Calculated properties

In the lab, Tl2Te (C2/c) shows a volume of 32.68 Å³/atom (293 K, diffraction). When thallous telluride [No. 15] is calculated with vdW-DF3-opt2, the volume is 33.4 Å³ per atom. As measured, YbAgGe (P-62m) has a = 7.052, c = 4.139 Å (diffraction). When YbAgGe (ytterbium silver germanide) [No. 189] is calculated with vdW-DF-cx, the lattice constant a is 7.017 Å and the lattice constant c is 4.214 Å. In the lab, CaCO3 (calcite, R-3c) shows an electronic permittivity of 2.683 (in the basal plane, extrapolated from visible refractive index, refractive index dispersion). We ran r2SCAN0 on aragonite calcium carbonate and found that its electronic permittivity is 2.60. In the lab, ZnAl2O4 (Fd-3m) shows a formation enthalpy of -2071 kJ/mol (298 K). When zinc aluminate spinel is calculated with vdW-DF-cx, the formation energy is -2.76 eV per atom. In the lab, Tl2Te3 (Cc) shows a volume of 32.91 Å³/atom (diffraction). We ran r2SCAN on dithallium tritelluride [No. 9] and found that its volume is 36.5 Å³ per atom. As measured, FeBO3 (R-3c) has a = 4.626, c = 14.493 Å (rhombohedral calcite structure, single crystal). When calcite-type FeBO3 [R-3c] is calculated with LAK, the lattice constant a is 4.653 Å and the lattice constant c is 14.668 Å. As measured, Ru2TiSi (Fm-3m) has a = 5.96 Å (L2_1, powder, XRD Rietveld refinement). When Ru2TiSi [Fm-3m] is calculated with vdW-DF2, the lattice constant a is 6.119 Å. Experimentally, La2O3 (P-3m1) has a band gap of 5.5 eV (optical edge). We ran HSE06 on hexagonal La2O3 [P-3m1] and found that its computed band gap is 5.28 eV.